Simulation summary

Q: What does PET-OMAD-S (machine-learned potential) give for Mg2HgP2 (space group P3m1)?
A: The c44 is 22.58 GPa, the Poisson's ratio νH in the Hill approximation is 0.349, the longitudinal wave velocity of the polycrystalline aggregate is 4.156 km s⁻¹, the vt (polycrystal) is 1.999 km s⁻¹ and the elastic Debye temperature θD is 248.4 K.

Q: What does B1WC give for VRhSn (space group F-43m)?
A: The computed smallest direct gap is 1.704 eV.

Task: estimate the B3LYP result for strontium zinc oxide (space group Pnma) (at 8 GPa).
Answer: computed smallest direct gap 4.355 eV
Experimentally, SrZnO2 (Pnma) has a band gap of 3.95 eV (nanostructure, optical absorption edge).

Task: estimate the DFT-HSE06 result for Ta7Pt (space group I4/mmm) (-1.5% uniaxial strain along [100]).
Answer: computed band gap 0.0 eV

Q: What does DFT-PBEsol give for CdHg2Zn2Se5 (space group R3m)?
A: The frequency of the lowest Γ-point optical mode (negative values denote imaginary frequencies) is 19.47 cm-1.

Q: What does DFT-HSE06 give for Nb5Al (space group Cmmm) (remark: without LO-TO splitting)?
A: The highest optical phonon frequency at Γ is 326 cm-1.

Q: What does DFT-PBEsol give for D022 MoNi3?
A: The bulk modulus B0 is 260 GPa.

Task: estimate the GW (G0W0 from PBE) result for GaAl2As3 (space group C2221).
Answer: computed smallest direct gap 1.821 eV